First-principles data

Calculations on GeS2 [I-42d] with HSE06 yield a calculated band gap of 3.70 eV. In experiments on GeS2 (phase not stated), the band gap is 3.4 eV.
Calculations on Hf2V3Al [R-3m] with r²SCAN yield a calculated band gap of 0.00 eV.
Calculations on NiPt12Rh3 [P4/mmm, no. 123] with r²SCAN yield a calculated band gap of 0.00 eV.
With HSE06, we obtain for MgN3Ta2 [P6_3/mcm, no. 193] a calculated band gap of 0.16 eV.
With r²SCAN, we obtain for BaNiPtAl5 [Imm2] a calculated band gap of 0.00 eV.
Calculations on C9H13Cl2CuN3 [P-1, no. 2] with HSE06 yield a calculated band gap of 3.22 eV.
Calculations on K3CaZn2F9 [P-3m1] with HSE06 yield a calculated band gap of 7.22 eV.
Calculations on K5NaO2Se [P4/mmm, no. 123] with HSE06 yield a calculated band gap of 1.98 eV.
With HSE06, we obtain for Pt2SnSr2 [Immm, no. 71] a calculated band gap of 0.00 eV.
With HSE06, we obtain for Eu2NaSe3 [Immm, no. 71] a calculated band gap of 0.00 eV.
Calculations on LaO3V [P2_1/c, no. 14] with HSE06 yield a calculated band gap of 2.67 eV. In experiments on LaO3V (Pnma), the band gap is 1.1 eV (optical spectroscopy).
Calculations on AlCa3In3 [C2/m, no. 12] with r²SCAN yield a calculated band gap of 0.00 eV.
Calculations on K3CeAc2O6 [C2/m] with HSE06 yield a calculated band gap of 2.57 eV.
Calculations on LiCrH4 [I41/amd] with HSE06 yield a calculated band gap of 0.00 eV.
With r²SCAN+U, we obtain for F6SrVZn [P312, no. 149] a calculated band gap of 1.85 eV.
With HSE06, we obtain for Tl3Sr2PaO6 [C2/m] a calculated band gap of 2.87 eV.